Simulation summary

GGA-PBE predicts that rock-salt MgSe [Fm-3m] has a computed direct band gap of 2.407 eV. In the lab, MgSe (zincblende, F-43m) shows a band gap of 4.0 eV.

revTPSS gives InAl2P2As [I-4m2] (+3% biaxial strain in the (001) plane) a computed direct band gap of 1.693 eV.

HSE06@PBE predicts that chalcopyrite AgGaS2 has a computed direct band gap of 2.161 eV. As measured, it has a band gap of 2.75 eV (chalcopyrite).

LAK predicts that Cd2ZnTe3 [I-4m2] has a computed direct band gap of 1.223 eV.

r²SCAN gives hexagonal Li3P [P6_3/mmc] a computed direct band gap of 2.551 eV.

GGA-PBEsol predicts that rock-salt MgS [Fm-3m] (+2% uniaxial strain along [001]) has a computed direct band gap of 3.542 eV.

HSE06@PBE gives 2H-AgInO2 [P6_3/mmc] a computed direct band gap of 2.539 eV. Experiment gives AgInO2 (3-layer polytype, R-3m) a smallest direct gap of 3.0 eV (powder, diffuse reflectance).

HSE06@PBE gives B6O [R-3m] a computed direct band gap of 2.834 eV.

HSE06@PBE predicts that ordered Ge0.25Si0.75 [P3m1] has a computed direct band gap of 1.317 eV.

GGA-PBEsol gives LiISe3 [P6_3] a computed direct band gap of 1.430 eV.

HSE06@PBE predicts that alpha-GeTe (+0.8% biaxial strain in the (0001) plane) has a computed direct band gap of 1.037 eV.

HSE06@PBE gives YInN2 [P3m1] a computed direct band gap of 1.653 eV.